First-principles data

At the DFT (r2SCAN) level, a two-dimensional structure of NbSSe (in-plane ε_xx = ε_yy = -3%) (remark: doubtful) shows a work function of 5.6 eV.
According to Stillinger-Weber (force field), ordered Cd₀.₅Zn₀.₅S₀.₅Se₀.₅ (#156) (under biaxial strain of -1.5% in the (0001) plane) has a V/N of 23 Å3/atom.
According to PBE+D3, Sn4Se5S3 (Cm) (-1% uniaxial strain along [100]) (remark: doubtful) has a hole effective mass (harmonic mean over directions) of 0.741 m_e.
At the rigid-ion Morse (force field) level, Ba3SnTi2O9 (P4/mmm) (at 4 GPa) shows a V/N of 13 Å3/atom.
According to PET-OMat-S (machine-learned potential), Sc₂YGa₂N₅ (#160) has a Voigt–Reuss–Hill shear modulus of 62.00 GPa, a VRH Young's modulus of 166.9 GPa, a stiffness matrix element C11 of 336.4 GPa, a stiffness matrix element C12 of 129.1 GPa, a stiffness matrix element C13 of 83.65 GPa and a stiffness matrix element C33 of 363.0 GPa.
According to vdW-DF-C09, LiMg₂Zn (#225) has a stiffness matrix element C44 of 63.37 GPa, an isotropic Poisson ratio (VRH) of 0.197, a polycrystalline P-wave velocity of 6.033 km s⁻¹, a polycrystalline shear wave velocity of 3.704 km s⁻¹ and a Debye temperature from elastic constants of 467.5 K.
At the r2SCAN+rVV10 level, RuSi2 (Fm-3m) (on the lattice of NiSi2) shows a calculated energy gap of 0.0 eV.
Measurements on unstrained GaN (wurtzite, P63mc) find a static permittivity of 8.9 (298 K). At the DFT-PBEsol level, GaN ((112̄0) biaxial strain, ε_∥ = +2.4%, ε_⊥ = 0) shows an ε(0) of 11.
As measured, unstrained In2O3 (cubic, Ia-3) has an electron mass of 0.3 m_e. According to DFT-PBEsol, In₂O₃ (#12) (under biaxial strain of -2% in the (100) plane) has an electron band mass of 0.15 m_e.
Experiment gives InAs (F-43m) a volume of 27.79 Å³/atom (diffraction). According to DFT (r2SCAN), 2H-InAs has a V/N of 29 Å3/atom.
At the PBE+D3 level, ordered ZnS₀.₅Se₀.₅ (#156) (at 1 GPa) shows a V/N of 21 Å3/atom.
At the DFT-PBEsol level, a two-dimensional structure of ordered ZrPtS₂Te₁.₅Se₀.₅ shows a calculated energy gap of 0.0 eV.
According to DFT-PBEsol, GdYbAl₂O₆ (#164) has a D_calc of 6.856 g/cm^3, a mean nearest-neighbour distance of 1.929 angstrom, an a of 3.435 angstrom, a lattice constant c of 11.38 angstrom and a mean distance d_avg of the 6 nearest atoms from the Gd site of 2.263 angstrom.
According to PET-OMAD-S (machine-learned potential), ordered In₀.₁₂₅Al₀.₈₇₅ (#123) has a V/N of 17 Å3/atom.
At the DFT-PBE level, Ag₂Se (#225) (under biaxial strain of -2.4% in the (001) plane) (remark: without LO-TO splitting) shows a maximum zone-center phonon frequency (no LO-TO splitting) of 76 cm⁻¹.
At the DFT-PBEsol level, Y₂HfZrO₇ (#8) shows a hole effective mass (harmonic mean over directions) of 1.708 m_e.
According to DFT-PBE, Mo₃Fe₃Al₂C₂ (#115) (at 8 GPa) has a DOS within ~0.2 eV of E_F of 0.795 states/eV per atom, a spin polarisation of the electronic states near the Fermi level of -18.16 % and a highest spin moment of any atom of 1.598 μB.
According to PET-OMat-S (machine-learned potential), InGaAlP3 (P3m1) has a stiffness matrix element C44 of 33.65 GPa, an isotropic Poisson ratio (VRH) of 0.262, an estimated Vickers hardness (empirical correlation) of 5.995 GPa, a polycrystalline P-wave velocity of 5.754 km s⁻¹, a polycrystalline shear wave velocity of 3.268 km s⁻¹ and a Debye temperature from elastic constants of 382.2 K.
According to DFT-PBE, Co2Ti4Si2Ge3 (Ibam) has an a of 7.689 angstrom, a cell parameter along the b axis of 16.12 angstrom and a lattice constant c of 5.048 angstrom.
Experiment gives In2Te5 (phase not stated) a formation enthalpy of -175.3 kJ/mol, or -0.2596 eV/atom (298.15 K). According to AM05, In₂Te₅ (#87) has a formation energy from the elements of -0.2 eV per atom.
At the MACE-MPA-0 (machine-learned potential) level, AlAg (R-3m) shows a V/N of 17 Å3/atom.
At the hybrid DFT (HSE06) level, a two-dimensional structure of GeBiSbTe₄ (remark: doubtful: the step to a band edge, which was taken from another method's bands, may not hold here) shows an electron affinity (EA) of 4.7 eV.
According to DFT-PBE, B2 TiAu has a magnetic moment per atom of 0.5 Bohr magnetons per atom.
According to DFT-PBE, ordered Sn₀.₁₂₅Si₀.₃₇₅Ge₀.₅ (#38) has an a of 4.061 angstrom, a cell parameter along the b axis of 8.139 angstrom, a lattice constant c of 11.51 angstrom, a D_calc of 4.308 g/cm^3, a mean nearest-neighbour distance of 2.451 angstrom and a shortest Ge–neighbor distance in the first coordination shell of 2.401 angstrom.